EuAl4 (I4/mmm): calculated and measured properties

### Lattice constant a
| source | value | notes |
|---|---|---|
| DFT-PBEsol | 4.27 Å | calculated |
| DFT-PBE | 4.334 Å | calculated |
| expt. | 4.396 Å | BaAl4 type |

### Lattice constant c
| source | value | notes |
|---|---|---|
| DFT-PBEsol | 11.18 Å | calculated |
| DFT-PBE | 11.22 Å | calculated |
| expt. | 11.17 Å | BaAl4 type |
| expt. | 11.164 Å | single crystal, single-crystal X-ray diffraction |
| expt. | 11.204 Å | single crystal, 188 K, single-crystal X-ray diffraction |
| expt. | 11.174 Å | tetragonal BaAl4/ThCr2Si2 type, 300 K, powder X-ray diffraction |

### Density
| source | value | notes |
|---|---|---|
| DFT-PBE | 4.096 g/cm³ | calculated |
| DFT-r2SCAN | 4.11 g/cm³ | calculated |
| DFT-PBEsol | 4.224 g/cm³ | calculated |
| expt. | 3.997 g/cm³ | X-ray density |

### Net moment
| source | value | notes |
|---|---|---|
| r²SCAN+rVV10 | 1.407 μB/atom | calculated |
| WC | 1.391 μB/atom | calculated |
| DFT (LDA) | 1.384 μB/atom | calculated |
| DFT-PBEsol | 1.388 μB/atom | calculated |
| rev-vdW-DF2+U | 1.413 μB/atom | calculated |
| DFT-r2SCAN | 1.404 μB/atom | calculated |
| DFT-PBE | 1.39 μB/atom | calculated |
| expt. | 1.36 μB | saturation moment per atom, tetragonal BaAl4-type, single crystal, in a saturating field, 2 K, magnetisation versus field |
| expt. | 1.4 μB | saturation moment per atom, tetragonal BaAl4-type, single crystal, 1.8 K, magnetisation isotherms up to 7 T |